At the GGA-PBEsol level, tetragonal ordered CsPbBr<sub>2.5</sub>Cl<sub>0.5</sub> (#139) shows a formation enthalpy of -1.44 eV atom⁻¹.
At the PBE+D3(BJ) level, a 2D form of rhombohedral GeCrTe<sub>3</sub> (#148) (1L) (remark: doubtful: the gap is so narrow that the bands may be inverted) shows a conduction-band effective mass of 0.68 m_e.
According to SevenNet-l3i5 (machine-learned potential), titanium-site niobium (NbTi) in trigonal Ti<sub>2</sub>ZrSr<sub>3</sub>O<sub>9</sub> (#147) (1/6 substitution) has a substitutional energy of 1.55 eV.
At the PBE+D3(BJ) level, monoclinic Bi<sub>3</sub>SbSe<sub>3</sub>Te<sub>3</sub> (#8) (remark: doubtful: the gap is so narrow that the bands may be inverted) shows a hole effective mass m<sub>h</sub>* harmonically averaged over directions of 0.121 m_e.
According to BLYP, hexagonal Fe<sub>2</sub>Se<sub>3</sub>O<sub>9</sub> (#176) (remark: not the ground state) has a maximum atom-resolved spin moment of 3.924 μ_B.
According to GGA-PBE, a neutral Te interstitial in MnTe (P-3m1) (36-atom cell) has a density of states within about 0.4 eV of the Fermi energy of 0.552 states/eV per atom, a spin polarization P close to the Fermi level of -3.27 %, a total spin magnetic moment of the cell of 1.185 μ_B and a maximum atom-resolved spin moment of 3.757 μ_B.
According to GGA-PBE, cadmium-site antimony (SbCd) in trigonal CdS (#164) (1/18 substitution) (remark: doubtful) has a total spin magnetic moment of the cell of 0.208 μ_B and a maximum atom-resolved spin moment of 0.033 μ_B.
At the r²SCAN level, the (010) surface of ZrHfO4 (Pmmn) (5.3 Å film) shows a theoretical smallest valence-to-conduction band gap at the same k-point of 3.009 eV.
At the r²SCAN level, the (100) face of monoclinic ordered Zr<sub>0.8</sub>Ti<sub>0.2</sub>C (#12) (slab thickness = 9.5 Å) (remark: doubtful: it includes the strain energy of another functional's geometry) shows an E<sub>surf</sub> of 3.82 J m-2.
Measurements on bulk AlSb (F-43m) find a band gap of 1.6 eV. At the LAK level, the (110) face of cubic AlSb (slab thickness = 10.9 Å) shows a theoretical band-gap energy of 1.15 eV.
At the HSE06 level, a 2D form of ordered In<sub>0.5</sub>Ga<sub>0.5</sub>S<sub>0.5</sub>Se<sub>0.5</sub> (remark: doubtful) shows an electron affinity χ of 4.29 eV.
At the SevenNet-0 (machine-learned potential) level, Ta2VCo6Ni3 (R3m) shows a formation enthalpy of -0.25 eV atom⁻¹.
According to PW91, orthorhombic BiSrBa (#44) (remark: doubtful: it includes the strain energy of another functional's geometry) has a formation enthalpy of -0.78 eV atom⁻¹.
At the GGA-PBEsol level, the (100) face of orthorhombic NiTiSi<sub>2</sub> (#31) (slab thickness = 3.8 Å) shows an E<sub>surf</sub> of 1.69 J m-2.
According to MACE-MPA-0 (machine-learned potential), a neutral O interstitial in SnSi3C2Ge2 (R3m) (32-atom cell, from the pure elements) has a formation energy of -2.38 eV.
At the r2SCAN+rVV10 level, the (010) face of monoclinic Cr<sub>2</sub>Nb<sub>2</sub>CN (#11) (slab thickness = 9.1 Å) (remark: doubtful: a missing or small moment may come from starting with too little spin, or none) shows a density of states within about 0.2 eV of the Fermi energy of 0.628 states/eV per atom.